Calculated properties

## 1T-HfSe2, two-dimensional (2D) nanosheet, 1L nanosheet
r2SCAN+D3(BJ) results
electron effective mass: 0.36 mₑ

## Ir2RhTe6(110) surface (C2/m), thickness t = 7.9 Å
r2SCAN+D3(BJ) results
WF: 5.07 eV

## SrCaNI (R-3m), (11-20) surface, 7.7 Å film
HISS results
calculated energy band gap: 2.25 eV

## Sn3RhCa3(110) surface (C2/m), thickness t = 8.4 Å
DFT-r2SCAN results
average nearest-neighbor distance: 2.832 Å
slab thickness between the outermost nuclei: 7.824 Å
minimum distance between any two atoms: 2.554 Å

## MgCu2SnSe4 (I-4), Bi substituting for Sn, 1 in 4
MACE-MPA-0 (machine-learned potential) results
substitution energy E_sub: 0.62 eV

## KTcO3 (P21/m), (001) surface, 13.0 Å film
HISS results
calculated energy band gap: 3.53 eV

## Y6GaSb2 (P-62m), (10-10) surface, 14.1 Å film
SG4 results
remark: doubtful: it includes the strain energy of another functional's geometry
γ_surf: 0.97 J/m2

## TiPo (P63/mmc), Sn at the Po position, 1 out of 18
DFT-r2SCAN results
remark: doubtful: the cells may differ in a second way, such as a distortion that only some of them made, so their differences needn't come from the stated change
substitution energy E_sub: -0.57 eV

## Mo2S3Se (P-6m2), Te at the S position (site 3 of 3), 1 out of 18
HSE06+D3(BJ) results
calculated largest gap near EF: 1.024 eV
calculated energy of the lowest unoccupied state relative to the highest occupied state: 1.024 eV
experiment: Mo2S3Se (alloy, P63/mmc): optical gap 1.79 eV (1 layer, photoluminescence)

## Mn3Ta2Ge (R-3m)
DFT-r2SCAN results
density of states within about 0.4 eV of the Fermi energy: 0.714 states/eV per atom
near-EF spin polarization: 5.95 %
maximum local spin moment: 2.051 μ_B

## Na3Sr3La3O2F16 (P1), middle pair
r2SCAN+D4 results
total magnetization of the cell: 2 μ_B
maximum local spin moment: 0.909 μ_B
E(pair) − E(isolated defects): 0.001 eV

## Bi2SnAu(100) surface (Pmmn), thickness t = 3.9 Å
PBEsol+D3(BJ) results
WF: 4.24 eV

## InSbSe2 (R-3m), (11-20) surface, 6.2 Å film
DFT-PBEsol results
γ_surf: 0.45 J/m2

## Ru2BaO6 (P-31m), Cl at the O position, 16.7% Cl substitution
DFT-PBEsol results
remark: doubtful: the average over energy may be far from the value at the Fermi level itself, and can even change the other way
density of states within about 0.4 eV of the Fermi energy: 0.591 states/eV per atom

## La2BaO4 (Cmcm), P at the O position (next to 2 Ba and 2 La), 6.25% P substitution
r2SCAN+D3(BJ) results
total magnetization of the cell: 1 μ_B
maximum local spin moment: 0.585 μ_B

## Ca2NF(001) surface (Fd-3m), thickness t = 9.9 Å
DFT-r2SCAN results
γ_surf: 0.69 J/m2

## Mg2Pd4In3 (P-3m1), (11-20) surface, 4.5 Å film
DFT-HSE06 results
remark: doubtful
density of states within about 0.2 eV of the Fermi energy: 0.398 states/eV per atom

## Ba5SeS3Te (Cm)
DFT (LDA) results
calculated energy band gap: 2.02 eV

## Ni3Si4(11-20) surface (R-3m), thickness t = 9.0 Å
BLYP results
remark: doubtful: it includes the strain energy of another functional's geometry
γ_surf: 1.16 J/m2

## scheelite-type VYO4 (I41/a), Lu at the Y position, 1 out of 8
HSEsol results
calculated largest gap near EF: 4.298 eV
calculated energy of the lowest unoccupied state relative to the highest occupied state: 4.298 eV
experiment: VYO4 (I41/amd): optical gap 3.78 eV (at an unstated temperature, by optical absorption, on a single crystal)

## Y2LaMg9 (C2/m), neutral Mg-on-Y antisite, 36-atom supercell, referenced to the pure elements
DFT-PBEsol results
formation enthalpy: 0.30 eV

## Ca2Pt7GaP3 (I-4m2), neutral O interstitial, 26-atom cell, from the pure elements
DFT-PBEsol results
formation enthalpy: -1.94 eV

## NaCaCrH6 (F-43m), neutral Cr vacancy, 36-atom cell
DFT-PBEsol results
displacement d_max of the most displaced host atom: 2.159 Å

## HgRb2O2 (I4/mmm), N at the O position, 1 out of 18
r2SCAN+rVV10 results
total magnetization of the cell: 1 μ_B
maximum local spin moment: 0.749 μ_B